| Compound | Space group | System | observed | Theory | Remark | Result |
|---|---|---|---|---|---|---|
| cubic intermetallic TiMoRe2 | Fm-3m | - | - | r2SCAN+SOC | doubtful: it includes the strain energy of another functional's geometry | E_form -0.3 eV per atom |
| monoclinic HfSnZrTiS8 | P2/m | - | - | PBE+D3(BJ) | - | mean bond length at the Hf site for 6-fold coordination 2.536 Å; mean bond length at the Sn site for 6-fold coordination 2.565 Å |
| hexagonal Na3Bi | P63/mmc | (10-10) surface, 14.0 Å film | - | DFT-PBEsol | - | surface energy σ 0.6 J m-2 |
| 4H-BaRuO3 | P63/mmc | neutral Ru vacancy, 40-atom cell, from the pure elements | - | MACE-MPA-0 (machine-learned potential) | - | defect formation enthalpy ΔHf 1.2 eV |
| α-CaF2 | - | - | volume 13.59 Å³/atom (298 K, diffraction) | DFT-PBEsol | - | V/N 13 A^3/atom |
| monoclinic SnPb3Se2Te2 | C2/m | (100) surface, 7.2 Å film | - | PET-OMat-S (machine-learned potential) | - | surface energy σ 0.3 J m-2 |
| tetragonal Al2Cl5F | I4/mmm | - | - | SevenNet-l3i5 (machine-learned potential) | - | Hill shear modulus 32.97 GPa; VRH Young's modulus 82.78 GPa; maximum phonon frequency at Γ (simulation cell) 460.3 1/cm; Poisson's ratio (Voigt–Reuss–Hill average) 0.256; longitudinal sound speed in the polycrystalline material 6.699 km s⁻¹; polycrystalline shear wave velocity 3.839 km s⁻¹ |
| monoclinic intermetallic AlCu | C2/m | (001) surface, 21.6 Å film | - | DFT-PBE | - | electron work function 4.4 eV |
| rhombohedral B6P | R-3m | neutral P vacancy (V(P)), 28-atom cell, P-rich | - | MACE-MPA-0 (machine-learned potential) | - | defect formation enthalpy ΔHf 4.0 eV |
| Al3NPSb | Cm | (010) surface, 5.4 Å film | - | PET-OMAD-S (machine-learned potential) | - | surface energy σ 0.8 J m-2 |
| rhombohedral Co6NiPtSi8 (cobalt nickel platinum silicide) | R3 | - | - | DFT (r2SCAN) | - | N(E) within ~0.4 eV of EF 0.347 states/eV per atom |
| Ga3AlAs4 | Cm | (010) surface, 4.1 Å film | Ga0.75Al0.25As (alloy, F-43m): band gap 1.81 eV (film, 300 K, direct, reflectivity) | HSE06@PBE | - | calculated energy gap 2.5 eV |